According to GGA-PBE, orthorhombic Sn₂Au₂CuAg (Immm) (+2% biaxial strain parallel to (010)) has a cell volume per atom of 20.1 Å3/atom.
According to GGA-PBE, Ta2VRu3B3 (Pmma) has a formation energy from the elements of -0.55 eV per atom.
At the GGA-PBEsol level, RhHgPb4 (I422) shows a D(E) averaged from about 0.2 eV below to about 0.2 eV above E_F of 0.581 states/eV per atom.
According to SevenNet-0 (machine-learned potential), tetragonal HfPbO₃ (I4/m) has a cell volume per atom of 17.7 Å3/atom. When HfPbO3 (Pbam) is measured, the volume is 14.10 Å³/atom (100 K, diffraction).
At the GGA-PBE level, orthorhombic NiCeSi₂ (Cmcm) (-3% biaxial strain parallel to (001)) shows a lattice parameter a of 3.988 angstrom, a lattice constant b of 15.83 angstrom, a unit-cell parameter c of 4.144 angstrom, a theoretical density of 6.473 g/cm3, a ⟨d_NN⟩ of 2.451 angstrom and a shortest center-to-vertex distance in the Si coordination polyhedron of 2.252 angstrom. Measurements on unstrained NiCeSi2 (NiCeSi2 type, Cmcm) find a density of 6.12 g/cm³ (X-ray density, X-ray diffraction).
At the SCAN level, rhombohedral TaNb₄N₅ (R-3m) shows a computed VBM–CBM gap of 0.00 eV.
According to PET-OMat-S (machine-learned potential), hexagonal NbTaP₂ (P-6) has a C44 of 61.63 GPa.
At the GGA-PBEsol level, orthorhombic Al₂InSb₂As (Imm2) shows an effective mass of electrons of 0.06 m₀.
At the DFT-LDA level, L12 Ni₃Cu (at a pressure of 8 GPa) (remark: without LO-TO splitting) shows a highest-frequency Γ mode without LO–TO splitting of 329 cm-1.
At the PET-OMAD-S (machine-learned potential) level, TaCr2 (P63/mmc) (+2.4% biaxial strain in the (11-20) plane) shows a cell volume per atom of 13.7 Å3/atom. Measurements on unstrained TaCr2 (P63/mmc) find a volume of 14.11 Å³/atom (diffraction).
At the CHGNet 0.3.0 (machine-learned potential) level, B2 PtSc shows a C11 of 141.7 GPa, a C12 of 151.0 GPa and a C44 of 17.71 GPa.
At the MACE-MPA-0 (machine-learned potential) level, hexagonal KI (P6₃/mmc) (at a pressure of 3 GPa) shows a lowest zone-centre optic mode frequency (negative when imaginary) of 63.00 cm-1.